Computed values

DFT-r2SCAN gives a sheet of tetragonal BiOBr [P4/nmm] (2 layers) an electron affinity of 4.8 eV.

DFT-PBE gives a (110) slab of disodium tetrasulfide [I-42d] (10.3 Å thick) a mean distance to the nearest neighbour of 2.326 Å, a distance between the film's outermost nuclei of 10.20 Å and a shortest distance between two atoms of 2.062 Å.

MACE-MPA-0 (machine-learned potential) gives ordered LaSc<sub>4</sub>Al<sub>0.5</sub>In<sub>0.5</sub>N<sub>6</sub> [C2/m] a formation energy of -1.5 eV per atom.

PET-MAD-S 1.6 (machine-learned potential) gives Al5P3As2 [Imm2] a volume of 21 Å³ per atom.

optB88-vdW gives WTi<sub>3</sub>Se<sub>5</sub>Te<sub>3</sub> [P3m1] a density of states within about 0.4 eV of the Fermi level of 0.570 states/eV per atom.

DFT-PBE gives a (110) slab of rock salt indium mononitride [Fm-3m] (11.5 Å thick) a density of states within about 0.2 eV of the Fermi level of 0.186 states/eV per atom.

DFT-PBE predicts that MnP-type PdGe [Pnma] has a formation energy of -0.5 eV per atom.

DFT-PBEsol predicts that a (110) slab of HfPtSi [Pnma] (8.3 Å thick) has a mean distance to the nearest neighbour of 2.485 Å, a distance between the film's outermost nuclei of 7.593 Å and a shortest distance between two atoms of 2.338 Å.

DFT-PBEsol predicts that GdPd<sub>3</sub> [Pm-3m] has a lattice constant a of 4.075 Å, a density of 11.70 g/cm³, a mean distance to the nearest neighbour of 2.881 Å and a shortest distance between two atoms of 2.881 Å. In experiments on it, a = 4.085 Å (304 K, X-ray diffraction).

DFT-PBEsol predicts that P substituting for Te in Sn2S3Te [R-3m] (1 in 4) has a calculated gap between filled and empty levels of 0.000 eV.

DFT-PBE gives Ge<sub>4</sub>BiSb<sub>3</sub>Te<sub>10</sub> [Pm] (remark: doubtful: the gap is so narrow that the bands may be inverted) a hole mass (harmonic mean over directions) of 0.243 m_e.

DFT-PBEsol gives Li4NCl [R-3m] a lattice constant a of 3.612 Å, a lattice constant c of 19.63 Å, a density of 1.734 g/cm³, a mean distance to the nearest neighbour of 2.067 Å and a shortest distance between two atoms of 1.903 Å. Measurements on it find a = 3.662, c = 19.772 Å (powder).

DFT (LDA) gives a sheet of HfPtSSe3 [Pm] (1 layer) a cleavage energy of 0.4 J/m².

DFT-r2SCAN gives the (110) surface of Mn2CoPd [P4/mmm] (6.2 Å film) a calculated band gap of 0.0 eV.

DFT-r2SCAN predicts that a neutral Mg-on-Cd antisite in ordered Mg<sub>0.5</sub>Cd<sub>0.5</sub>S<sub>0.5</sub>Se<sub>0.5</sub> [P3m1] (periodic cell with 36 atoms) has a mean outward shift of the defect site's first shell of neighbours of -0.078 Å and a largest shift of a host atom of 0.083 Å.

DFT-PBEsol gives the (10-10) surface of wurtzite ZnS [P63mc] (13.1 Å film) a surface energy of 0.5 J/m².

MACE-MPA-0 (machine-learned potential) predicts that ordered CuIn<sub>0.5</sub>Al<sub>0.5</sub>Se<sub>2</sub> [P-3m1] has a volume of 25 Å³ per atom.

PW91 predicts that Nb<sub>8</sub>CN<sub>5</sub> [C222] has a calculated band gap of 0.0 eV.

MACE-MPA-0 (machine-learned potential) gives ordered Si<sub>0.5</sub>Ge<sub>0.5</sub>CO<sub>4</sub> [P1] (remark: doubtful: the cell and its end members may not have kept one structure) an energy of mixing from SiCO4 and GeCO4 in the P1 structure of 13.39 meV/atom.

DFT-PBEsol predicts that a (11-20) slab of wurtzite aluminium arsenide [P6<sub>3</sub>mc] (12.1 Å thick) has a calculated smallest direct gap of 1.555 eV. In the lab, bulk AlAs (F-43m) shows a smallest direct gap of 3.02 eV (300 K).

DFT-PBE predicts that a (11-20) slab of ordered Al<sub>0.5</sub>Ga<sub>0.5</sub>N [P3m1] (9.5 Å thick) has a surface energy of 1.9 J/m².

PET-MAD-S 1.6 (machine-learned potential) gives a neutral H interstitial in In4GaAlP6 [P1] (36-atom cell, from the pure elements) a formation energy of 1.0 eV.

DFT-PBE gives AuInSn2 [P4/mmm] (remark: doubtful: it includes the strain energy of another functional's geometry) a formation energy of 0.0 eV per atom.

DFT-r2SCAN gives a (11-20) slab of B<sub>2</sub>NP [R3m] (5.8 Å thick) a mean distance to the nearest neighbour of 1.573 Å, a distance between the film's outermost nuclei of 5.441 Å and a shortest distance between two atoms of 1.433 Å.

HSE06@PBE gives a sheet of tungsten sulfide selenide [P-3m1] (2 layers thick) a calculated band gap of 1.8 eV. Experiment gives WSeS (P3m1) an optical gap of 1.9 eV (film, 1 layer, 0 K, photoluminescence).

DFT-HSE06 predicts that a (001) slab of TiGe<sub>2</sub>O<sub>6</sub> [C2/c] (7.9 Å thick) has a calculated smallest direct gap of 0.475 eV.

DFT-PBE predicts that a (001) slab of Al<sub>2</sub>Si<sub>2</sub>O<sub>7</sub> [C2/c] (8.8 Å thick) has a calculated smallest direct gap of 4.743 eV.

DFT-r2SCAN gives TiWAl<sub>6</sub> [P4/mmm] a density of states within about 0.4 eV of the Fermi level of 0.276 states/eV per atom.

DFT-r2SCAN predicts that In4AlAs5 [Cm] has a calculated widest gap near the Fermi level of 0.499 eV and a calculated gap between filled and empty levels of 0.499 eV.

HSE06@PBE predicts that a sheet of Si<sub>4</sub>H (F substitution at the outermost H sites) has an ionization potential of 6.9 eV.

DFT (LDA) predicts that AsPI<sub>6</sub> [R3] has a formation energy of -0.5 eV per atom.

DFT-PBE gives a (11-20) slab of RhCo [P-6m2] (4.0 Å thick) a density of states within about 0.2 eV of the Fermi level of 1.331 states/eV per atom, a spin polarisation near the Fermi level of -26.38 % and a largest spin moment on one atom of 2.087 μB.